DFT results

| Compound | Space group | Case | Method | Remark | Result | experiment |
|---|---|---|---|---|---|---|
| Al3B3As4P2 | Amm2 | - | HSE06@PBE | - | theoretical band-gap energy 0.72 eV | - |
| rhombohedral AlGa2GdO6 | R3, #146 | uniaxial strain ∥ [0001]: +1.5% | PBEsol | - | mean transverse normal strain -0.293 % | - |
| rock-salt SnTe | Fm-3m | +2.4% uniaxial strain along [110], other dimensions held | vdW-DF-cx | - | E_strain 4.071 meV atom⁻¹; axial stress under uniaxial loading (tensile positive) 1.736 GPa | - |
| cubic AgPtMnGe | F-43m, #216 | - | MACE-MPA-0 (machine-learned potential) | - | formation energy per atom -0.09 eV per atom | - |
| cubic ordered Sn0.25Si0.75C | P-43m, #215 | uniaxial strain ∥ [111]: +0.8% | PBEsol | - | hole effective mass mh* harmonically averaged over directions 0.612 m₀; E_strain 0.981 meV atom⁻¹; axial stress under uniaxial loading (tensile positive) 3.345 GPa | - |
| rhombohedral ordered PbSe0.5Te0.5 | R-3m, #166 | under 2 GPa | PET-MAD-S 1.6 (machine-learned potential) | - | wavenumber of the lowest-lying optical phonon at the Brillouin zone centre (negative if imaginary) 53.35 1/cm | - |
| trigonal CoMnTe2 | P-3m1, #164 | - | PBEsol | doubtful: it relaxed to a cell whose proportions differ from the given one's by over 8% | electronic density of states near the Fermi level (within about 0.2 eV) 0.794 states/eV per atom; average Fermi velocity 3.298 10⁵ m/s; near-EF spin polarization -12.32 %; largest atomic spin magnetic moment 3.268 μB | - |
| orthorhombic Al3As2Sb | Imm2, #44 | uniaxial strain ∥ [010]: +2% | PBEsol | without LO-TO splitting | maximum zone-center phonon frequency (no LO-TO splitting) 344 1/cm | - |
| orthorhombic Al6CoRh3Ru2 | Pmmm, #47 | - | r2SCAN | - | electronic density of states near the Fermi level (within about 0.4 eV) 0.272 states/eV per atom | - |
| InP (indium phosphide) | - | uniaxial [110] strain of -2.25%, laterally clamped | PBEsol | without LO-TO splitting | maximum zone-center phonon frequency (no LO-TO splitting) 305 1/cm | unstrained InP (zinc blende, F-43m): highest zone-centre phonon = 305 cm⁻¹ (single crystal, 300 K, Raman scattering) |
| orthorhombic TiNiSi | Pnma | - | PBE | - | distance from silicon to the furthest atom in its first coordination sphere 2.639 Å | - |
| LiAgClBr | P4/mmm | - | PBEsol | - | hole effective mass mh* harmonically averaged over directions 0.502 m₀; Voigt–Reuss–Hill shear modulus 13.36 GPa; polycrystalline Young's modulus (Hill) 36.34 GPa; c11 58.21 GPa; c12 35.06 GPa | - |